First-principles data

SevenNet-0 (machine-learned potential) run on trigonal Zr3Mn8Al (P3m1, trigonal) finished: average volume per atom = 13.9 Å3/atom
r2SCAN+SOC run on rhombohedral TlGaTeS (R3m, rhombohedral), free-standing 2D crystal, layer count 4 finished: DOS(EF) = 0.149 states/eV per atom
DFT (r2SCAN) run on MnCo3 (P4/mmm) finished: density of electronic states g(E) within roughly 0.4 eV on either side of the Fermi level = 0.537 states/eV per atom, spin polarization around the Fermi energy = -42.60 %, maximum local spin moment = 3.340 Bohr magnetons; vs experimental value: Co0.75Mn0.25 (alloy, Fm-3m): ordered moment = 0.6 μB (for Co, average moment)
revPBE run on molybdenum, (111) facet, d_slab = 6.4 Å finished: density of electronic states g(E) within roughly 0.2 eV on either side of the Fermi level = 1.079 states/eV per atom
HSE06@PBE run on monoclinic ordered GeS0.5Se0.5 (P21/m, monoclinic), free-standing 2D crystal, 1 layer thick finished: valence band maximum below the vacuum level = 4.90 eV; vs experimental value: GeS0.5Se0.5 (alloy, Pnma): ionisation energy = 5.6 eV (XPS)
DFT-PBEsol run on rhombohedral Sn2CGe (R3m, rhombohedral), (11-20) facet, d_slab = 7.9 Å (remark: doubtful: it includes the strain energy of another functional's geometry) finished: γ_surf = 0.70 J m-2
DFT-PBEsol run on orthorhombic Al5P2As2Sb (Imm2, orthorhombic), Sn(P) center (site 1 of 2), 1 in every 6 substituted (remark: doubtful) finished: total spin moment ms of the cell = 0.390 Bohr magnetons, maximum local spin moment = 0.035 Bohr magnetons
BLYP run on γ-TiCu (P4/nmm), (001) surface, 11.8 Å film finished: work function Φ = 3.81 eV
MACE-MPA-0 (machine-learned potential) run on trigonal KRbAl2Ge2O8 (P3, trigonal) (remark: doubtful: the cell and its end members may not have kept one structure) finished: energy relative to the composition-weighted average of RbAlGeO4 and KAlGeO4 in their P63 forms = 1.002 meV per atom
vdW-DF-cx run on monoclinic ordered Hf0.4Zr0.6S2 (C2/m, monoclinic), free-standing 2D crystal, 1 layer thick finished: valence band maximum below the vacuum level = 6.38 eV
DFT (r2SCAN) run on tetragonal zirconium trialuminide, (100) facet, d_slab = 6.0 Å (remark: doubtful: it includes the strain energy of another functional's geometry) finished: γ_surf = 1.83 J m-2
PET-OMat-S (machine-learned potential) run on aluminum nitride, (11-20) facet, d_slab = 7.8 Å finished: γ_surf = 2.26 J m-2